Computed values

According to r2SCAN meta-GGA, Fe$_2$Pd$_3$Au in Cmmm has a net magnetic moment of 1.25 μB/atom. According to rev-vdW-DF2, Zr$_2$Mn$_2$Co$_2$SnPb in P-4m2 (superlattice with a 1 + 1 repeat) (remark: not the ground state; doubtful: the cells may be in different spin or electronic states, so their differences needn't come from the stated change) has a net magnetic moment of 0.93 μB/atom. According to r²SCAN+SOC, Sc$_3$TiNiPt in P4/mmm (superlattice with a 1 + 1 repeat) has a net magnetic moment of 0.05 μB/atom. At the r²SCAN+rVV10 level, MnSeS in P3m1 (3 + 3 superlattice) shows a net magnetic moment of 1.00 μB/atom. At the GGA-PBEsol level, MnAsTe$_2$ in P-3m1 (superlattice with a 3 + 3 repeat) shows a net magnetic moment of 1.00 μB/atom. According to HISS, Mn$_2$FeIr$_2$CoAlGa in Pmm2 (superlattice with a 1 + 1 repeat) has a net magnetic moment of 1.57 μB/atom. At the GGA-PBEsol level, LaPrCu$_2$O$_6$ in R32 (superlattice with a 1 + 1 repeat) shows a net magnetic moment of 0.16 μB/atom. At the r2SCAN meta-GGA level, InCrFBrCl in Pmmm (superlattice with a 3 + 3 repeat) shows a net magnetic moment of 0.80 μB/atom. According to r2SCAN meta-GGA, Yb$_2$Eu$_2$Bi$_2$O in I4/mmm (superlattice with a 1 + 1 repeat) (remark: 4f moments left out) has a net magnetic moment of 2.00 μB/atom. In experiments on Co0.75Mn0.25 (alloy, Fm-3m), the saturation moment per atom is 0.5 μB (magnetisation). According to DFT-LDA, MnCo$_3$ in P4/mmm has a net magnetic moment of 1.89 μB/atom. According to BEEF-vdW, GdZn2Ge2 in I4/mmm has a net magnetic moment of 1.39 μB/atom. According to r2SCAN meta-GGA, FeNiZn$_4$CdAg in Pmm2 (superlattice with a 2 + 2 repeat) (remark: doubtful) has a net magnetic moment of 0.33 μB/atom. At the EV93 level, YCoBi2 in P4/nmm, no. 129 shows a net magnetic moment of 0.24 μB/atom. According to r2SCAN meta-GGA, CrMnAs$_2$ in Pmn2$_1$ has a net magnetic moment of 1.04 μB/atom. According to MS-PBEl, GdScCu$_4$ in Pmma (superlattice with a 1 + 1 repeat) has a net magnetic moment of 1.23 μB/atom. When MnCo2Sn (Fm-3m) is measured, the saturation moment per atom is 1.27 μB (saturation magnetisation). According to r2SCAN meta-GGA, MnCo2Sn in Fm-3m has a net magnetic moment of 1.30 μB/atom. At the r2SCAN meta-GGA level, CoPdMnNi in R-3m (superlattice with a 4 + 4 repeat) shows a net magnetic moment of 1.68 μB/atom. At the PBEsol+U level, HoTiGe in P4/nmm shows a net magnetic moment of 1.25 μB/atom. According to DFT-LDA, Cr$_2$P (dichromium phosphide) in Fm-3m has a net magnetic moment of 0.83 μB/atom. According to r²SCAN+SOC, NdReGe in P4/nmm has a net magnetic moment of 1.11 μB/atom. According to DFT-LDA, MoWFe$_2$Pt$_4$ in P4/mmm (superlattice with a 1 + 1 repeat) has a net magnetic moment of 0.79 μB/atom. At the GGA-PBEsol level, Pt$_2$Co$_3$Cu$_3$ in R-3m (superlattice with a 2 + 2 repeat) shows a net magnetic moment of 0.71 μB/atom. At the HSE06 hybrid DFT level, GdIr$_3$C in Pm-3m shows a net magnetic moment of 1.36 μB/atom. According to GGA-PBEsol, Pt$_4$CoNi in P4/nmm has a net magnetic moment of 0.68 μB/atom.